crystal; space group; measured; method; remark; computed energy gap [eV]
cubic As7BiIn8; F-43m; -; r2SCAN+rVV10; -; 0.00
orthorhombic Cd2Se3Zn; Imm2; Cd2Se3Zn (alloy, P63mc): band gap 1.99 eV (295 K, photoluminescence); HSE06+D3; -; 1.78
orthorhombic Ga4Hf3Zn4; Immm; -; r2SCAN; -; 0.00
rhombohedral Bi15HfS48Sc16; R3; -; HSE06; -; 0.49
monoclinic BrCrHoO4; C2/m; -; HSE06; 4f levels left out; 1.22
triclinic Ba2O7Sb2; P-1; -; DD-r2SCANH with spin-orbit coupling; -; 4.79
orthorhombic ClDyF2; Cmcm; -; HSE06; 4f levels left out; 6.64
rhombohedral LuMg2O6Sb; R3; -; r2SCAN; -; 4.05
A15 Mo3Si; Pm-3n; band gap 0 eV (a metal, no gap); r2SCAN+rVV10; -; 0.00
hexagonal BaO4SiZn; P63; -; DD-RSH-CAM with spin-orbit coupling; -; 7.64
tetragonal O16Se15TeZn32; I-4; -; r2SCANh; -; 1.65
orthorhombic Mg3MoN4; Pmn21; -; TASK; -; 3.89
triclinic F48RhRu8Sr7; P1; -; HSE06; -; 2.36
La3Lu2Ga3O12; Ia-3d; -; HSE06; -; 4.76
rhombohedral Ba3La4O9; R3; -; an optimally tuned hybrid with spin-orbit coupling; -; 4.99
Hg7Cd8PtSe8S8; P1; -; r2SCAN+rVV10; -; 0.13
monoclinic O6RuY2; P21/c; -; HSE06; -; 1.22
hexagonal BLiPt3; P-62m; -; r2SCAN; -; 0.00
orthorhombic AgInSeTe; I212121; -; G0W0 with spin-orbit coupling; -; 0.81
trigonal Bi4CdSe7; P-3m1; -; r2SCAN+rVV10; -; 0.68
monoclinic Ca2S5Sb2; P21/c; -; HSE06 with spin-orbit coupling; -; 2.09
rhombohedral Ca4O6Ru; R-3c; -; HSE06; -; 1.92
CrNi5; Cmmm; -; r2SCAN+rVV10; -; 0.00
Sc2Pt; Pnma; -; r2SCAN; -; 0.00
orthorhombic IrO5Sr2; Pnma; -; r2SCAN+rVV10; -; 0.75
monoclinic Cu2S3Si; -; band gap 2.56 eV (powder); an optimally tuned hybrid with spin-orbit coupling; -; 2.64
Ca47MnSn16O16; I4/mmm; -; HSE06; -; 0.31
orthorhombic CdCsNdTe3; Cmcm; -; r2SCAN+rVV10; 4f levels left out; 1.77
orthorhombic As4NbRb7; Pmn21; band gap 1.8 eV; HSE06; -; 1.59
InS2Tl-III; P63/mmc; InS2Tl (C2/c): band gap 2.2 eV (indirect); HSE06 with spin-orbit coupling; -; 0.75
orthorhombic CaF6Zn2; Pbcn; -; r2SCAN; -; 5.17
spinel Y2MgS4; Fd-3m; Y2MgS4 (phase not stated): band gap 2.38 eV (monoclinic); HSE06; -; 2.77